Calculated properties

When ZnO (zinc oxide) (F-43m, No. 216) is calculated with DFT (PBE), the volume is 12.4 Å³ per atom. When ZnO (P63mc) is measured, the volume is 11.90 Å³/atom (293 K, diffraction).
We ran DFT-LDA on YSc2In3AlGaN8 (Cm) and found that its volume is 11.3 Å³ per atom.
When Ga2AlP3 (Imm2) is calculated with DFT (PBE), the volume is 20.9 Å³ per atom.
When rock-salt KCl (Fm-3m) is calculated with DFT (PBEsol), the volume is 30.1 Å³ per atom. In experiments on KCl (Fm-3m), the volume is 31.08 Å³/atom (298 K, diffraction).